Measurements on CaS (Fm-3m) find a highest zone-centre phonon of 232 cm⁻¹ (infrared spectroscopy).
Task: estimate the revPBE+D3(BJ) result for the calcium sulfide CaS (No. 216) (remark: without LO-TO splitting).
Answer: highest zone-center phonon frequency 270 cm⁻¹

Task: estimate the DFT (PBEsol) result for the lead zirconium tin oxide Pb2ZrSnO6 (No. 99) (-0.5% biaxial strain in the (110) plane).
Answer: lattice constant a 4.119 Å, lattice constant c 8.252 Å, density 8.545 g/cm³, mean distance to the nearest neighbour 2.139 Å, shortest distance from Pb to its first shell of neighbours 2.543 Å and longest distance from Pb to its first shell of neighbours 2.580 Å

Task: estimate the GFN1-xTB (tight binding) result for the titanium oxide Ti4O5 (No. 87).
Answer: density of states within about 0.2 eV of the Fermi level 1.949 states/eV per atom

Q: What does PBE+U give for the Eu-Zn-Sn compound EuZn3Sn8 (No. 141)?
A: The formation energy is 0.0 eV per atom.

Task: estimate the DFT (r2SCAN) result for the Rh-Co-Ni compound RhCo2Ni (No. 123).
Answer: net magnetic moment 1.4 μB per atom

Experimentally, Rb2HfF6 (P-3m1) has a = 6.134, c = 4.815 Å (diffraction).
Q: What does DFT (PBE) give for the rubidium hafnium fluoride Rb2HfF6 (No. 164)?
A: The density is 4.654 g/cm³, the mean distance to the nearest neighbour is 2.226 Å, the lattice constant a is 6.220 Å, the lattice constant c is 4.935 Å and the mean distance from the Hf site to its 6 nearest neighbours is 2.012 Å.

Task: estimate the DFT (PBE) result for the tin tungsten oxide SnWO5 (No. 31) (remark: doubtful: it includes the strain energy of another functional's geometry).
Answer: formation energy -1.7 eV per atom

Task: estimate the DFT (LDA) result for NaBrF (No. 139).
Answer: hole mass (harmonic mean over directions) 1.038 m_e

Task: estimate the revPBE result for ordered Zr0.5Hf0.5Se2 (No. 115).
Answer: volume 25 Å³ per atom

Q: What does DFT (PBEsol) give for the cadmium mercury fluoride Cd2HgF6 (No. 15) (remark: doubtful)?
A: The hole mass (harmonic mean over directions) is 5.657 m_e.

Q: What does DFT (PBEsol) give for ordered SnS0.5Se0.5 (No. 166)?
A: The lowest optical phonon at the zone centre (negative if imaginary) is 36.52 cm⁻¹.

Task: estimate the DFT (PBE) result for the tungsten tantalum carbide WTaC2 (No. 123).
Answer: formation energy -0.2 eV per atom

Q: What does DFT (r2SCAN) give for the barium cobalt gallium oxide Ba2CoGa3O8 (No. 4)?
A: The net magnetic moment is 0.0 μB per atom.

Task: estimate the GFN1-xTB (tight binding) result for ordered W0.75Mo0.25S0.25Se1.75 (No. 156).
Answer: mean electron effective mass 0.69 electron masses

Experiment gives unstrained NiF2 (rutile, P42/mnm) an ordered moment of 2 μB (for Ni).
Q: What does PBE+U give for rutile NiF2 (No. 136) (+1.6% biaxial strain in the (001) plane)?
A: The largest spin moment on one atom is 1.811 μB.

Task: estimate the DFT (r2SCAN) result for ordered Hf0.5Zr0.5Si0.5Ge0.5 (No. 6).
Answer: formation energy -0.8 eV per atom

Task: estimate the DFT (PBE) result for the tantalum cobalt phosphide Ta5Co4P4 (No. 87).
Answer: largest spin moment on one atom 0.000 μB

Q: What does DFT (LDA) give for ordered Ge1.5Si1.5C (No. 156)?
A: The density of states within about 0.2 eV of the Fermi level is 0.219 states/eV per atom.

Task: estimate the DFT (r2SCAN) result for NbLi2AsO6 (No. 146).
Answer: calculated smallest direct gap 3.538 eV

Q: What does DFT (r2SCAN) give for AgBiI4 (Imma)?
A: The lattice constant a is 8.686 Å, the lattice constant b is 8.820 Å, the lattice constant c is 12.62 Å, the density is 5.666 g/cm³, the mean distance to the nearest neighbour is 3.058 Å and the shortest distance from I to its first shell of neighbours is 3.008 Å.

Q: What does PET-OMat-S (machine-learned potential) give for the Mn-Fe-Co-Pd compound MnFeCo3Pd3 (No. 99)?
A: The volume is 13 Å³ per atom.

Task: estimate the DFT (r2SCAN) result for ordered CsTlBr1.5Cl1.5 (No. 42) (+0.8% uniaxial strain along [010]).
Answer: lattice constant a 11.17 Å, lattice constant b 11.77 Å, lattice constant c 11.43 Å, density 4.514 g/cm³, mean distance to the nearest neighbour 2.960 Å and shortest distance from Cl to its first shell of neighbours 2.614 Å

Task: estimate the DFT (LDA) result for the magnesium vanadium oxide Mg2VO4 (No. 227) (spins alternating (001) planes) (remark: doubtful: it includes the strain energy of another functional's geometry).
Answer: energy relative to the ferromagnetic start 30.38 meV per V atom

Q: What does DFT (PBE) give for ScGe2SbSe5 (No. 156) (remark: doubtful)?
A: The mean electron effective mass is 0.58 electron masses.

Task: estimate the DFT (PBE) result for ordered Zr0.5Hf0.5O2 (No. 59) (remark: doubtful: it includes the strain energy of another functional's geometry).
Answer: formation energy -3.5 eV per atom

Q: What does DFT (LDA) give for YNaAsBr (No. 160)?
A: The volume is 25 Å³ per atom.

Q: What does DFT (r2SCAN) give for HfMo2CN2 (P3m1)?
A: The density is 10.55 g/cm³, the mean distance to the nearest neighbour is 2.171 Å, the lattice constant a is 3.084 Å, the lattice constant c is 7.837 Å and the mean distance from the Mo site to its 6 nearest neighbours is 2.203 Å.

Q: What does DFT (LDA) give for vacancy-ordered double perovskite SnCs2I6 (+2% uniaxial strain along [001], other dimensions held) (remark: doubtful: the gap is so narrow that the bands may be crossed or inverted)?
A: The calculated smallest direct gap is 0.044 eV.

Task: estimate the MACE-MPA-0 (machine-learned potential) result for the magnesium copper oxide Mg3CuO4 (No. 8).
Answer: shear modulus (Hill average) 35.36 GPa, Young's modulus (Hill average) 97.23 GPa, Poisson's ratio (Hill average) 0.375, longitudinal speed of sound in a polycrystal 6.917 km/s, transverse speed of sound in a polycrystal 3.096 km/s and elastic Debye temperature 463.7 K

Task: estimate the DFT (PBEsol) result for a nanosheet of NbLuN2Br2.
Answer: mean distance to the nearest neighbour 2.281 Å, height between the outermost atoms 5.893 Å, lattice constant a 3.546 Å, lattice constant b 4.025 Å and mean distance from the Lu site to its 4 nearest neighbours 2.221 Å

Q: What does DFT (PBE) give for the cadmium mercury zinc selenide Cd2HgZn3Se6 (No. 156)?
A: The calculated band gap is 0.2 eV.

Q: What does PBE+U give for the potassium dysprosium vanadium oxide K3DyV2O8 (No. 164) (remark: 4f levels left out)?
A: The calculated gap between filled and empty bands at the mesh's k-points, which can be wider than the band gap (0 if under 0.1 eV) is 3.41 eV.